At the r2SCAN level, monoclinic NiPd<sub>2</sub>Sn<sub>6</sub> (P2<sub>1</sub>/c, No. 14) shows a states at the Fermi level of 0.37 per eV per atom.
According to HSE06, cubic Au<sub>3</sub>F<sub>12</sub>Li<sub>4</sub> (Im-3, No. 204) has a theoretical band gap of 0.00 eV.
According to r2SCAN, orthorhombic Al<sub>4</sub>CaLaRh<sub>2</sub> (Amm2, No. 38) has a shear modulus of 40.4 GPa, a Young's modulus of 102 GPa, a Poisson ratio of 0.27, a density of 5.08 g/cm³, a hydrostatic bulk modulus of 67.5 GPa and a universal anisotropy index of 0.80.
At the r2SCAN level, rhombohedral GeSe (R3m, No. 160) shows a shear modulus of 21.3 GPa, a Young's modulus of 52.0 GPa, a Poisson ratio of 0.22, a density of 5.28 g/cm³, a hydrostatic bulk modulus of 22.8 GPa and a universal anisotropy index of 5.0. Measurements on GeSe (Pnma) find a density of 5.6 g/cm³ and a bulk modulus of 37.9 GPa.
At the r2SCAN+rVV10 level, orthorhombic TaTe<sub>2</sub> (Fmm2, No. 42) (remark: elastically unstable) shows a density of 8.62 g/cm³. As measured, TaTe2 (phase not stated) has a density of 9.4 g/cm³ (monoclinic).
According to r2SCAN, tetragonal In<sub>4</sub>MgRu (I4/mcm, No. 140) has a volume of 21.7 Å³ per atom.
At the r2SCAN+rVV10 level, beta-OPb shows a hole mass (along a) of 2.8 m_e, a hole mass (along b) of 4.2 m_e and a hole mass (along c) of 6.0 m_e.
According to r2SCAN, Zr3PtAl3Ge2 (P-62m) has a colour CIELAB (L*) of 77, a colour CIELAB (a*) of 4, a colour CIELAB (b*) of 6 and a colour CIELAB (C*) of 7.